Simulation summary

1. MgPb3SnS5 (space group Cm), Ag substituting for Pb (site 2 of 3), 1 in 9: HSE06 computed maximum bandgap in the neighbourhood of the Fermi energy 0.766 eV, computed gap between the highest occupied and lowest unoccupied levels 0.000 eV
2. defect chalcopyrite zinc gallium selenide: DD-RSH-CAM computed maximum bandgap in the neighbourhood of the Fermi energy 2.872 eV, computed gap between the highest occupied and lowest unoccupied levels 2.872 eV; vs lab value: band gap = 2.2 eV (defect chalcopyrite, 298 K, approximate)
3. mercury(II) oxide (HgO) (space group P3221), point defect Co_{Hg}, with 16.7% cobalt: SOGGA11-X computed maximum bandgap in the neighbourhood of the Fermi energy 3.824 eV, computed gap between the highest occupied and lowest unoccupied levels 3.824 eV, total spin moment per cell 3 Bohr magnetons, largest atomic spin magnetic moment 2.730 Bohr magnetons; vs lab value: undoped HgO (Pnma): band gap = 2.2 eV
4. SrTlSCl (space group R3m), neutral point defect V_{S}, periodic cell with 28 atoms: r2SCAN computed maximum bandgap in the neighbourhood of the Fermi energy 1.806 eV, computed gap between the highest occupied and lowest unoccupied levels 1.042 eV
5. Cs2PtH4 (space group P42/mnm), neutral point defect V_{H} (site 2 of 2), periodic cell with 28 atoms: DD-r2SCANH (remark: doubtful) computed maximum bandgap in the neighbourhood of the Fermi energy 3.016 eV
6. HgZn2SeTe2 (space group Pm), neutral point defect V_{Zn} (site 1 of 4), periodic cell with 24 atoms: optB88-vdW computed maximum bandgap in the neighbourhood of the Fermi energy 0.372 eV, computed gap between the highest occupied and lowest unoccupied levels 0.000 eV
7. MgCd5SeTe5 (space group Pm), point defect P_{Se}, 1 in every 4 substituted: HSE06 computed maximum bandgap in the neighbourhood of the Fermi energy 1.638 eV, computed gap between the highest occupied and lowest unoccupied levels 0.000 eV
8. CaMg6VO8 (space group P4/mmm), neutral point defect Va_{O} (next to 1 Ca and 5 Mg), periodic cell with 32 atoms: HSE06 (remark: doubtful) computed maximum bandgap in the neighbourhood of the Fermi energy 2.550 eV
9. chalcopyrite copper indium telluride: DD-PBE0 computed maximum bandgap in the neighbourhood of the Fermi energy 0.543 eV, computed gap between the highest occupied and lowest unoccupied levels 0.543 eV; vs lab value: band gap = 0.95 eV
10. Ba3PtO4 (space group I4/mmm), neutral point defect V_{Pt}, periodic cell with 32 atoms: r2SCAN computed maximum bandgap in the neighbourhood of the Fermi energy 2.334 eV, computed gap between the highest occupied and lowest unoccupied levels 0.000 eV
11. KInO2 (space group R-3m): HISS computed maximum bandgap in the neighbourhood of the Fermi energy 4.621 eV, computed gap between the highest occupied and lowest unoccupied levels 4.621 eV
12. zincblende beryllium selenide (space group F-43m), point defect Co_{Be}, 1 in every 16 substituted: B3LYP computed maximum bandgap in the neighbourhood of the Fermi energy 3.010 eV, computed gap between the highest occupied and lowest unoccupied levels 3.010 eV, total spin moment per cell 3 Bohr magnetons, largest atomic spin magnetic moment 2.456 Bohr magnetons; vs lab value: undoped BeSe (F-43m): band gap = 4.0 eV
13. CuAlSeTe (space group I212121), neutral Te vacancy, 32-atom cell: r2SCAN computed maximum bandgap in the neighbourhood of the Fermi energy 1.195 eV, computed gap between the highest occupied and lowest unoccupied levels 1.195 eV
14. ZnPS3, point defect Cd_{Zn} in a sheet, 1 in every 6 substituted: TASK computed maximum bandgap in the neighbourhood of the Fermi energy 3.781 eV, computed gap between the highest occupied and lowest unoccupied levels 3.781 eV
15. GaBP2 (space group P-4m2), neutral point defect H_{i}, periodic cell with 32 atoms: B3LYP computed maximum bandgap in the neighbourhood of the Fermi energy 1.261 eV, computed gap between the highest occupied and lowest unoccupied levels 1.261 eV, total spin moment per cell 0.982 Bohr magnetons, largest atomic spin magnetic moment 0.296 Bohr magnetons
16. In3GaAl4N8 (space group P3m1): SOGGA11-X computed maximum bandgap in the neighbourhood of the Fermi energy 3.273 eV, computed gap between the highest occupied and lowest unoccupied levels 3.273 eV